r²SCAN gives Pt₃₁AuS₃₂ (Immm) a cell volume per atom of 19 Å³/atom.

r²SCAN gives TaFeSi₂ (Pbam) a cell volume per atom of 13 Å³/atom.

r2SCAN+rVV10 predicts that TaIn₃₁Sn₁₆S₁₆ (P1) has a cell volume per atom of 30 Å³/atom.

r2SCAN+U gives NaBa₁₅Cu₈O₂₄ (C2) a cell volume per atom of 17 Å³/atom.

r2SCAN+rVV10 predicts that ZrSnO₄ (Cmmm) has a cell volume per atom of 12 Å³/atom.

r2SCAN+U gives ZnMoO₂ (R-3m) a cell volume per atom of 13 Å³/atom.

r²SCAN gives YMoB3 (P21/m) a cell volume per atom of 12 Å³/atom.

In the lab, Ca2SiO4 (P21/c) shows a volume of 12.32 Å³/atom (diffraction). r2SCAN+rVV10 predicts that β-Ca₂SiO₄ (P2₁/c) has a cell volume per atom of 12 Å³/atom.

r²SCAN gives LaWBO₆ (P2₁) a cell volume per atom of 13 Å³/atom.

r²SCAN predicts that Co₃Ni (P6₃/mmc) has a cell volume per atom of 11 Å³/atom.

When Sr2CaTeO6 (P21/c) is measured, the volume is 13.91 Å³/atom (diffraction). r²SCAN predicts that Sr₂CaTeO₆ (P2₁/c) has a cell volume per atom of 14 Å³/atom.

r²SCAN predicts that NaSrYWO₆ (P2₁) has a cell volume per atom of 13 Å³/atom.

r²SCAN predicts that Y₁₁Mg₉Cu₄ (Cmmm) has a cell volume per atom of 25 Å³/atom.

r²SCAN gives Cd8Zn3OsTe12 (P1) a cell volume per atom of 33 Å³/atom.

r²SCAN predicts that orthorhombic SrHfO₃ (Pnma) has a cell volume per atom of 14 Å³/atom.

r2SCAN+rVV10 gives Zr₄BN₂ (C2/m) a cell volume per atom of 15 Å³/atom.

r²SCAN predicts that Pd18BTe24 (Cm) (no spin) has a cell volume per atom of 23 Å³/atom.

r²SCAN gives LuSnO (P4/nmm) a cell volume per atom of 19 Å³/atom.

r2SCAN+rVV10 gives Ca₆Al₂O (C2/m) a cell volume per atom of 26 Å³/atom.

r2SCAN+rVV10 predicts that K₂AgBiCl₆ (Fm-3m) has a cell volume per atom of 30 Å³/atom.

r²SCAN predicts that CaAcIn₂ (Fm-3m) has a cell volume per atom of 32 Å³/atom.

r²SCAN gives Ba₄Y₂Cu₆NiO₁₅ (Amm2) a cell volume per atom of 13 Å³/atom.

r²SCAN gives LaMgGeSi (I41/amd) a cell volume per atom of 22 Å³/atom.

r2SCAN+rVV10 gives K2Na2OBr2 (I4/mmm) a cell volume per atom of 25 Å³/atom.